First-principles data

Formula; Space group; System; measured; Theory; Result
InPS3Se; P1; +1.5% uniaxial strain along [001]; -; evGW@r²SCAN; calculated Eg (direct) 4.051 eV
BeHg3Te4; I-42m; -; -; r²SCANh; calculated Eg (direct) 0.893 eV
SrCa2TeO6; R-3; -; -; QSGW; calculated Eg (direct) 7.539 eV
ordered Cd0.75Hg0.25Te; R3m; -; Cd0.75Hg0.25Te (alloy, F-43m): optical gap 1.15 eV (film, electrodeposited as x = 0.72, annealed at 300 C with Hg loss, optical absorption); PBEsol+D3(BJ); calculated Eg (direct) 0.406 eV
InGaS3; Cmc21; -; InGaS3 (P61): band gap 2.73 eV (imaging spectroscopic ellipsometry); PBE0-1/3; calculated Eg (direct) 4.203 eV
rock-salt SrSe; -; -3.6% biaxial strain in (001), no Poisson relaxation; unstrained SrSe (NaCl structure, Fm-3m): smallest direct gap 4.47 eV (2 K, at X); r²SCAN+D3(BJ); calculated Eg (direct) 3.026 eV
Cu2Ga2STe3; C2; -1% biaxial strain in the (001) plane; -; PBEsol; calculated Eg (direct) 0.456 eV
In2O3; R3m; -; In2O3 (Ia-3): optical gap 3.75 eV (direct, undoped); HSE06; calculated Eg (direct) 2.476 eV
AgCuAl2S4; I-42m; -; -; HSE06; "calculated Eg (direct) 2.635 eV; hole eff. mass (directional harmonic avg.) 0.650 m0"
CdHg2Zn2Se5; R3m; -; -; r2SCAN; calculated Eg (direct) 0.195 eV
Zn3PCl2I; Pm; -; -; GLLB-SC; calculated Eg (direct) 3.087 eV
Al2AsBi; R3m; -; -; B3PW91; calculated Eg (direct) 0.752 eV
RbSbO2; C2/c; -; -; TASK; calculated Eg (direct) 3.439 eV
BiTaO4; I41/a; -; BiTaO4 (P-1): band gap 2.77 eV (powder, UV-visible diffuse reflectance); GAM; calculated Eg (direct) 3.811 eV
In5GaP4Sb2; C222; uniaxial strain ε = -0.5% along [010]; -; B1WC; calculated Eg (direct) 0.627 eV
Ti3Pt3Ge2Si; I-4m2; -; -; HSEsol; calculated Eg (direct) 1.844 eV